Simulation summary

AgMg<sub>3</sub>Al<sub>4</sub>(HPO<sub>4</sub>)<sub>4</sub>(PO<sub>4</sub>)<sub>4</sub>·8H<sub>2</sub>O in P1 by r2SCAN meta-GGA (remark: the magnetic order is undecided) → largest atomic moment 0.55 μB, magnetisation 0.02 T, lead of parallel spins over the best other order 0.0 meV per magnetic atom
hafnium iron germanide (Hf<sub>3</sub>FeGe<sub>3</sub>) in C2/m by r2SCAN meta-GGA → largest atomic moment 2.07 μB, magnetisation 0.00 T, size of the spin polarisation at Fermi level 0.00 %, lead of parallel spins over the best other order -44 meV per magnetic atom
orthorhombic lithium copper vanadate by r2SCAN meta-GGA → largest atomic moment 0.67 μB, magnetisation 0.00 T, lead of parallel spins over the best other order -4 meV per magnetic atom [lab value: ordered moment = 0.31 μB (orthorhombically distorted inverse spinel, single crystal, for Cu, elastic neutron diffraction), saturation moment per atom = 0.1643 μB (single crystal, in a saturating field, along c, 1.3 K, pulsed-field magnetisation)]
Mn10Ge3Si3 in P-62m by r2SCAN meta-GGA → largest atomic moment 3.36 μB, magnetisation 1.60 T, size of the spin polarisation at Fermi level 14 %, lead of parallel spins over the best other order 47 meV per magnetic atom
intermetallic MnAg<sub>20</sub>Au<sub>15</sub> in Pmm2 by r2SCAN meta-GGA (remark: the magnetic order is undecided) → largest atomic moment 4.35 μB, magnetisation 0.00 T, size of the spin polarisation at Fermi level 0.00 %, lead of parallel spins over the best other order -3 meV per magnetic atom
NaCeMo2O8 in I-4 by r2SCAN+U (remark: the magnetic order is undecided) → largest atomic moment 0.94 μB, magnetisation 0.07 T, lead of parallel spins over the best other order 0.0 meV per magnetic atom
intermetallic Mo<sub>3</sub>Cr<sub>13</sub> in Amm2 by r2SCAN meta-GGA → largest atomic moment 2.48 μB, magnetisation 0.01 T, size of the spin polarisation at Fermi level 2 %, lead of parallel spins over the best other order -247 meV per magnetic atom
intermetallic HfReMn in Amm2 by r2SCAN meta-GGA → largest atomic moment 2.99 μB, magnetisation 0.00 T, size of the spin polarisation at Fermi level 0.00 %, lead of parallel spins over the best other order -92 meV per magnetic atom